DFT results

compound, symmetry, system, method, remark, calculated band gap [eV], measured
Cr2Ga2Se5, P-3m1, -, HSE06, -, 0.00, -
orthorhombic In2GaSbN4, "Amm2, #38", -, r2SCAN-L, -, 0.00, -
trigonal FeCoSn, "P3m1, #156", -, r2SCAN, -, 0.00, -
rhombohedral LaRu2FeO6, "R3, #146", ε_biax = -1.2% in the (0001) plane, r2SCAN, -, 0.00, -
tetragonal Sr2PdH4, "I4/mmm, #139", -, HSE06, -, 1.40, -
tetragonal ordered CoGa0.8Al0.2, "P4/mmm, #123", uniaxially strained by -0.75% along [110], PBEsol, -, 0.00, -
orthorhombic NbPd2, "Immm, #71", -, WC, -, 0.00, -
orthorhombic ordered In0.8Ga0.2As0.6Sb0.4, "Imm2, #44", -, BLYP, -, 0.00, -
triclinic ordered Cd0.5Hg0.5Se0.25Te0.75, "P1, #1", -, revPBE0, -, 1.04, -
monoclinic WSSe, "Pm, #6", "+2.25% strain along the [001] axis, no transverse cell relaxation", GFN1-xTB (tight binding), doubtful: it relaxed to a cell whose proportions differ from the given one's by over 8%, 1.65, "WSSe (P3m1): optical gap 1.9 eV (film, 1 layer, 0 K, photoluminescence)"
Mg3Sn2ZnO6, P4mm, at 4.5 GPa, DD-r2SCANH, -, 3.01, -
orthorhombic SO2, "Aea2, #41", -, HSE06+D3(BJ), -, 4.09, -
trigonal Mg3Pd4Hg2, "P-3m1, #164", -, revTPSS, -, 0.00, -
Bi3SbSe2Te4, Pm, -, BEEF-vdW, -, 0.40, -
post-aragonite CaCO3, "Pmmn, #59", under 2 GPa, PBEsol, -, 4.28, -
triclinic Cu2HPSe4, "P1, #1", -, DD-RSH-CAM, -, 1.25, -